Calculated properties

Calculations on the (111) surface of Cu2O (Pn-3m) (12.2 Å film) with HSE06 hybrid DFT yield an IP of 5.57 eV. In experiments on it, the ionisation energy is 5.62 eV (cuprite, simple cubic, (111) face, 300 K, photoemission with 6 eV laser light).
Calculations on an atomically thin sheet of MoSSe with DFT (PBE) yield an IP of 5.59 eV.
Calculations on KC(100) surface (Immm) (4.7 Å film) with PBE+D3(BJ) yield an IP of 3.59 eV.
Calculations on an atomically thin sheet of orthorhombic germanium monoselenide (2 layers) with SCAN yield an IP of 4.70 eV. Experiment gives GeSe (orthorhombic layered, Pnma) an ionisation energy of 5.48 eV (XPS).
With DFT (PBEsol), we obtain for SnGeSi(100) surface (Imm2) (6.2 Å film, hydrogen-capped) an IP of 4.55 eV.
With r2SCAN+rVV10, we obtain for Hg3ZnSe2Te2(010) surface (Cm) (6.6 Å film) an IP of 5.32 eV.
With HSE06 hybrid DFT, we obtain for Al2BAs3(11-20) surface (P3m1) (7.7 Å film) an IP of 5.61 eV.
With HSE06 hybrid DFT, we obtain for lithium gallium oxide(001) surface (I41/amd) (6.4 Å film) an IP of 6.77 eV.
Calculations on a V_Hf[0] center in a sheet of HfSSe (36-atom cell) with DFT (PBE) yield an IP of 6.23 eV.
Calculations on InGaSbBi(11-20) surface (R3m) (4.5 Å film) with DFT-LDA yield an IP of 4.68 eV.
Calculations on Al2NP(11-20) surface (R3m) (6.9 Å film) with HSE06 hybrid DFT yield an IP of 5.75 eV.
Calculations on the (11-20) surface of GaAlNAs (R3m) (7.0 Å film) with DFT-LDA yield an IP of 5.07 eV.
With HSE06@PBE, we obtain for CdZn2Se3(10-10) surface (P63mc) (3.5 Å film) an IP of 6.16 eV.
Calculations on the (110) surface of γ-CuI (F-43m) (10.6 Å film) with r2SCAN+D3(BJ) yield an IP of 4.80 eV. Measurements on CuI (F-43m) find an ionisation energy of 5.2 eV.
With PBE+D3(BJ), we obtain for Al3BP4(010) surface (Cm) (9.3 Å film) an IP of 5.36 eV.
With BLYP, we obtain for the (100) surface of TiSiO4 (Cmmm) (12.6 Å film) an IP of 7.31 eV.
With DFT (PBEsol), we obtain for GaBP2(11-20) surface (P3m1) (3.5 Å film) an IP of 5.59 eV.
Calculations on the (110) surface of LiAgCl2 (P4/mmm) (8.0 Å film) with DFT (PBEsol) yield an IP of 4.90 eV.
With optB88-vdW, we obtain for the (100) surface of In2GaAs3 (I-4m2) (4.2 Å film) an IP of 5.14 eV.
Calculations on the (100) surface of In2AlAs3 (I-4m2) (6.3 Å film) with HSEsol yield an IP of 5.46 eV.
Calculations on the (010) surface of PbGeSSe (Pmn21) (11.5 Å film) with DFT (PBEsol) yield an IP of 3.62 eV.
Calculations on hexagonal diamond silicon(11-20) surface (P63/mmc) (7.7 Å film, hydrogen-capped) with PW91 yield an IP of 5.00 eV.
Calculations on GaAl4As5(010) surface (Imm2) (10.1 Å film) with HSE06@PBE yield an IP of 5.60 eV.
Calculations on InGaAlAs3(11-20) surface (P3m1) (6.3 Å film) with DFT (PBE) yield an IP of 5.12 eV.
With r2SCAN meta-GGA, we obtain for SnSiO4(010) surface (Cmmm) (13.0 Å film) an IP of 7.56 eV.
With RPBE+D3, we obtain for the (010) surface of GaAl2PAs2 (Imm2) (12.0 Å film) an IP of 5.21 eV.
With HSE03, we obtain for Pb3STe2(10-10) surface (P-3m1) (7.8 Å film) an IP of 4.93 eV.
With HSE06@PBE, we obtain for the (10-10) surface of wurtzite AlP (P63mc) (16.7 Å film) an IP of 6.16 eV.
With DFT-LDA, we obtain for an atomically thin sheet of Ga3TeSeS an IP of 5.73 eV.
With r2SCAN meta-GGA, we obtain for the (110) surface of Mg2SSe (P4/mmm) (13.3 Å film) an IP of 5.66 eV.
Calculations on ZB gallium(III) arsenide(110) surface (16.3 Å film) with r2SCAN meta-GGA yield an IP of 5.19 eV. As measured, the (110) surface of GaAs (F-43m) has an ionisation energy of 5.5 eV (zinc blende, single crystal, (110) face, cleaved in UHV).
Calculations on a sheet of Sb2SeTe2 (R3m) (3 layers) with PBE+D3 (remark: doubtful) yield an IP of 5.07 eV.